DFT results

Formula, Symmetry, Method, Remark, K/μ, Longitudinal elastic wave velocity (v_l) [km/s], Shear-wave speed c_s [km/s], Debye velocity [km/s], Debye temp. [K], Minimum phonon thermal conductivity [W/mK], expt.
monoclinic Pr2B5, "C2/c, monoclinic", r2SCAN, "metallic, and in good metals electrons carry most of the heat", 1.65, 6.07, 3.51, 3.90, 482, 1.3, -
triclinic C10H5FN2, "P-1, triclinic", r²SCAN+rVV10, -, 2.48, 3.71, 1.90, 2.13, 286, 0.85, -
C13H16N2O2S, P-1, r²SCAN+rVV10, -, 2.32, 3.99, 2.09, 2.34, 334, 1.0, -
cubic perovskite SrRuO3, -, r2SCAN, "metallic, and in good metals electrons carry most of the heat", 1.93, 6.95, 3.85, 4.29, 554, 1.5, "SrRuO3 (Pnma): longitudinal speed of sound = 6.312 km/s (polycrystal, 295 K, experimental column of Table IV), transverse speed of sound = 3.083 km/s (polycrystal, 295 K, experimental column of Table IV), Debye temperature = 448 K (polycrystal, from elastic constants, speeds of sound)"
Au2AgGa, P4/mmm, r2SCAN, "metallic, and in good metals electrons carry most of the heat", 12.9, 3.03, 0.80, 0.92, 106, 0.39, -
Y3RhGa3Ge2, P-62m, r2SCAN, "metallic, and in good metals electrons carry most of the heat", 1.50, 5.15, 3.06, 3.39, 375, 0.86, -
monoclinic Tl4UO2(CO3)3, "C2/c, monoclinic", r2SCAN, -, 3.10, 2.41, 1.14, 1.29, 150, 0.40, -
orthorhombic Ba2ZnAsP, "Pmmn, orthorhombic", r²SCAN+rVV10, -, 2.10, 3.77, 2.04, 2.27, 219, 0.46, -
monoclinic CaCuMnTe3, "P21/m, monoclinic", r²SCAN+rVV10, "metallic, and in good metals electrons carry most of the heat", 2.41, 3.25, 1.68, 1.88, 190, 0.42, -
YFe11Si, C2/m, r2SCAN, "metallic, and in good metals electrons carry most of the heat", 1.94, 5.61, 3.10, 3.46, 436, 1.2, -
Ca3Pd2Zn4, C2/m, r2SCAN, "metallic, and in good metals electrons carry most of the heat", 3.23, 3.76, 1.76, 1.98, 214, 0.53, -
diaspore (AlO(OH)), Pnma, r2SCAN, -, 1.27, 9.67, 5.99, 6.60, 1011, 3.2, "AlO(OH) (Pmn21): longitudinal speed of sound = 10.04 km/s (single crystal, 295 K, Brillouin scattering), transverse speed of sound = 6.41 km/s (single crystal, 295 K, Brillouin scattering)"